First-principles data

## Ta8MnMo (P-1, No. 2)
AM05 results
volume per atom: 16.6 Å3/atom

## ordered Ba0.5Sr0.5Mg2Ag3 (P6/mmm, No. 191)
HSE12s results
volume per atom: 24.2 Å3/atom

## PdSbSe (Pmn2_1, No. 31)
BEEF-vdW results
volume per atom: 23.5 Å3/atom
measured: PdSbSe (P213): volume = 21.02 Å³/atom (diffraction)

## ordered PbS0.5SeTe0.5 (P3m1, No. 156)
r²SCAN+rVV10 results
volume per atom: 31.2 Å3/atom

## RbAcTe2 (P6_3/mmc, No. 194)
optB86b-vdW results
volume per atom: 42.7 Å3/atom

## NbPdS2 (P-6m2, No. 187)
OFR2 results
volume per atom: 17.5 Å3/atom

## ZrTiSnS6 (Cm, No. 8)
optB88-vdW results
volume per atom: 22.2 Å3/atom

## LaHI2 (P6_3/mmc, No. 194)
LDA results
volume per atom: 27.8 Å3/atom

## KLi2Cu3P2 (R-3m, No. 166)
PET-OMAD-S (machine-learned potential) results
volume per atom: 16.9 Å3/atom

## Mn4Zn3GaPb4 (Amm2, No. 38)
GGA-PBEsol results
remark: not the ground state
volume per atom: 17.8 Å3/atom

## Hf2TiNbGe2 (P-4m2, No. 115)
PET-OMat-S (machine-learned potential) results
volume per atom: 18.1 Å3/atom

## A15 trichromium silicide
SOGGA results
volume per atom: 11.1 Å3/atom
measured: volume = 11.81 Å³/atom (diffraction)

## CdRhNiTl (F-43m, No. 216)
HISS results
volume per atom: 16.0 Å3/atom

## tetragonal yttrium niobate (I4_1/a, No. 88), (001) plane strained biaxially by +2.4%
PET-OMAD-S (machine-learned potential) results
volume per atom: 12.5 Å3/atom
measured: unstrained YNbO4 (C2/c): volume = 12.36 Å³/atom (diffraction)

## FrOsF6 (R-3)
HISS results
volume per atom: 20.3 Å3/atom

## ordered PbSe0.25Te0.75 (P4/mmm, No. 123), (110) plane strained biaxially by -3%
MACE-MPA-0 (machine-learned potential) results
volume per atom: 32.5 Å3/atom

## LaPt4Al3 (R-3m)
PET-OMat-S (machine-learned potential) results
volume per atom: 18.0 Å3/atom

## Al3P2As (I-4m2, No. 119), external pressure of 3 GPa
GFN1-xTB (tight binding) results
volume per atom: 20.6 Å3/atom

## ordered Ta0.5Nb0.5As2 (P1, No. 1)
HSE results
volume per atom: 17.8 Å3/atom

## Rb2SF4Br2 (I4/mmm, No. 139)
r²SCAN results
volume per atom: 24.9 Å3/atom

## ZnRhCuSi (F-43m)
r²SCAN results
volume per atom: 12.7 Å3/atom

## ZnGa2STe2Se (P1, No. 1), (100) plane strained biaxially by +1.6%
r²SCAN results
volume per atom: 27.3 Å3/atom

## Cu2GaBSe4 (I-4, No. 82)
r²SCAN results
volume per atom: 19.3 Å3/atom

## MgLaCuP2 (P3m1, No. 156)
LDA results
volume per atom: 19.5 Å3/atom